Simulation summary

Calculations on CsBi3Se5 [Pnma] with r2SCAN0 yield a volume of 33 Å³ per atom. Experimentally, it has a volume of 32.86 Å³/atom (293 K, diffraction).
Calculations on Ru3Sn7 [Im-3m] with vdW-DF3-opt2 yield a volume of 21 Å³ per atom. Experimentally, Ru3Sn7 (Im-3m) has a volume of 20.46 Å³/atom (293 K, diffraction).
With RPBE, we obtain for orthorhombic K2SO4 a volume of 18 Å³ per atom. Experiment gives it a volume of 15.36 Å³/atom (200 K, diffraction).
Calculations on Ni2SiO4 spinel with optB86b-vdW yield a volume of 9 Å³ per atom. In the lab, it shows a volume of 9.30 Å³/atom (296 K, diffraction).